{"formula": "α-Ga2O3", "sg": "R-3c", "case": "-3.6% biaxial strain in the (10-10) plane, other dimensions held", "xc": "DFT (PBEsol)", "static permittivity": 12.5, "observed": "Ga2O3 (alpha, corundum, R-3c): static permittivity 18.01 (film, along c, 300 K, infrared ellipsometry with LST relation)"}
{"formula": "Cs5H4F", "sg": "R-3m", "xc": "r2SCAN meta-GGA", "static permittivity": 8.6}
{"formula": "MgCdZn2S4", "sg": "I-42m", "xc": "DFT (PBEsol)", "static permittivity": 8.6}
{"formula": "LiVO3", "sg": "Cm", "xc": "DFT (PBEsol)", "static permittivity": 5.4, "observed": "LiVO3 (C2/c): static permittivity 20 (single crystal, along Z)"}
{"formula": "Mg2ZnS3", "sg": "Cc", "xc": "r2SCAN meta-GGA", "static permittivity": 7.0}
{"formula": "BaHOCl", "sg": "P63mc", "xc": "SG4", "static permittivity": 7.7}
{"formula": "CsRbOsO2F4", "sg": "Cm", "xc": "DFT (PBEsol)", "remark": "doubtful", "static permittivity": 9.7}
{"formula": "La3O4I", "sg": "P4/mmm", "xc": "r2SCAN meta-GGA", "static permittivity": 17.8}
{"formula": "SrAg6F8", "sg": "R-3", "xc": "DFT (PBEsol)", "remark": "doubtful: it relaxed to a cell whose proportions differ from the given one's by over 8%", "static permittivity": 11.9}
{"formula": "ordered Cs1.5Rb0.5Te", "sg": "P-4m2", "case": "-1.5% (001) biaxial strain", "xc": "r2SCAN+D3(BJ)", "static permittivity": 5.6}
{"formula": "stannite Cu2MgSnS4", "xc": "r2SCAN meta-GGA", "remark": "doubtful", "static permittivity": 10.0}
{"formula": "NaBO2", "sg": "Cc", "xc": "DFT (PBEsol)", "static permittivity": 4.1}
{"formula": "Be2Cd2ZnHgS6", "sg": "Cm", "case": "under +1.5% shear between [100] and [010]", "xc": "r2SCAN meta-GGA", "static permittivity": 10.8}
{"formula": "CsHF", "sg": "C2/m", "xc": "DFT (PBEsol)", "static permittivity": 6.7}
{"formula": "Cu2B2STeSe2", "sg": "C2", "xc": "DFT (PBEsol)", "remark": "doubtful", "static permittivity": 11.3}
{"formula": "MgCd3S3Se", "sg": "P3m1", "case": "+2.4% (0001) biaxial strain", "xc": "r2SCAN meta-GGA", "static permittivity": 8.8}
{"formula": "FrLuSe2", "sg": "R-3m", "xc": "DFT (PBEsol)", "static permittivity": 13.9}
{"formula": "RbTlHgS2", "sg": "P2/c", "xc": "DFT (PBEsol)", "static permittivity": 11.3}
{"formula": "KNaZn2P2", "sg": "P4mm", "xc": "r2SCAN meta-GGA", "remark": "doubtful", "static permittivity": 14.9}
{"formula": "Sr2Ca4TeSe2S3", "sg": "C2", "xc": "DFT (PBEsol)", "static permittivity": 13.2}
{"formula": "CsK2InCl6", "sg": "R3", "case": "+1% biaxial strain in the (0001) plane", "xc": "r2SCAN meta-GGA", "static permittivity": 5.7}
{"formula": "ordered Mg0.5Zn0.5Te", "sg": "Pmc21", "xc": "DFT (PBEsol)", "static permittivity": 9.5}
{"formula": "AgTl2GaF6", "sg": "P-3m1", "xc": "DFT (PBEsol)", "static permittivity": 17.6}
{"formula": "PbB2SnO6", "sg": "R-3", "case": "[0001] axis strained by +3%, remaining dimensions unchanged", "xc": "DFT (PBEsol)", "static permittivity": 16.9}
{"formula": "LaLuCu2O2Se2", "sg": "P4mm", "case": "-2.4% uniaxial strain along [100]", "xc": "r2SCAN+D4", "static permittivity": 18.9}
{"formula": "YSc5WO12", "sg": "P1", "xc": "DFT (PBEsol)", "static permittivity": 28.5}
{"formula": "InGa4AlP6", "sg": "P3m1", "xc": "DFT (PBEsol)", "remark": "doubtful", "static permittivity": 12.6}
{"formula": "InAl3PAs3", "sg": "Pmm2", "case": "under uniaxial strain of -1% in the [010] direction", "xc": "r2SCAN+D3(BJ)-ATM", "static permittivity": 10.9}
{"formula": "LiSrAs", "sg": "P-6m2", "xc": "DFT (PBEsol)", "remark": "doubtful", "static permittivity": 21.4}
{"formula": "Sr2AuO2I", "sg": "R-3m", "xc": "r2SCAN meta-GGA", "static permittivity": 8.2}
{"formula": "Mg2Zn2SSe3", "sg": "P3m1", "case": "+2% uniaxial strain along [11-20]", "xc": "DFT (PBEsol)", "static permittivity": 8.9}
{"formula": "Sr2P2O7", "sg": "C2/m", "case": "under +1.12% shear between [001] and [010]", "xc": "r2SCAN meta-GGA", "static permittivity": 7.8, "observed": "unstrained Sr2P2O7 (α, Pnma): static permittivity 7.1 (ceramic, at microwave frequency)"}